compound & symmetry & method & remark & volume [Å³ per atom] & expt. \\
\hline
AuZn & R-3m, No. 166 & SevenNet-l3i5 (machine-learned potential) & - & 16.3 & AuZn (Pm-3m): volume = 16.23 Å³/atom (diffraction) \\
Sr$_2$PH & P3m1, No. 156 & PET-OMAD-S (machine-learned potential) & - & 28.8 & - \\
PtNiAl$_2$ & P2$_1$, No. 4 & MACE-MPA-0 (machine-learned potential) & - & 13.6 & - \\
TiNbCN & I-4m2, No. 119 & PET-OMat-S (machine-learned potential) & - & 10.7 & - \\
K2NiF4-type Sr$_2$TiO$_4$ & - & DFT (PBEsol) & - & 13.5 & volume = 13.58 Å³/atom (diffraction) \\
nisbite (NiSb$_2$) & - & PET-OMat-S (machine-learned potential) & - & 21.5 & volume = 20.95 Å³/atom (diffraction) \\
HfSSe & P2/m, No. 10 & PET-OMAD-S+D3(BJ) (machine-learned potential) & - & 21.5 & - \\
Pb$_2$Sn$_2$S$_2$TeSe & P4/mmm, No. 123 & DFT-LDA & - & 26.8 & - \\
HfTiZr$_2$O$_8$ & P-42m, No. 111 & PET-OMat-S (machine-learned potential) & - & 11.0 & - \\
MnFe$_2$ & Cmmm, No. 65 & MEAM (force field) & - & 11.9 & - \\
TlSe & P6$_3$/mmc, No. 194 & MACE-MPA-0 (machine-learned potential) & - & 35.1 & TlSe (I4/mcm): volume = 28.02 Å³/atom (diffraction) \\
LaTaO$_4$ & P2/c, No. 13 & PET-OMat-S (machine-learned potential) & - & 14.1 & LaTaO4 (Cmc21): volume = 13.72 Å³/atom (diffraction) \\
InGa$_2$AlO$_6$ & R3, No. 146 & MACE-MPA-0 (machine-learned potential) & - & 10.4 & - \\
ZrP$_2$ & Pnma, No. 62 & DFT (PBEsol) & - & 16.2 & volume = 16.69 Å³/atom (diffraction) \\
SiO$_2$ & Pna2$_1$, No. 33 & rigid-ion Morse (force field) & doubtful & 15.1 & SiO2 (P3121): volume = 12.58 Å³/atom (diffraction) \\
Mg8ZnCdO10 & R-3m & DFT (PBE) & - & 10.0 & - \\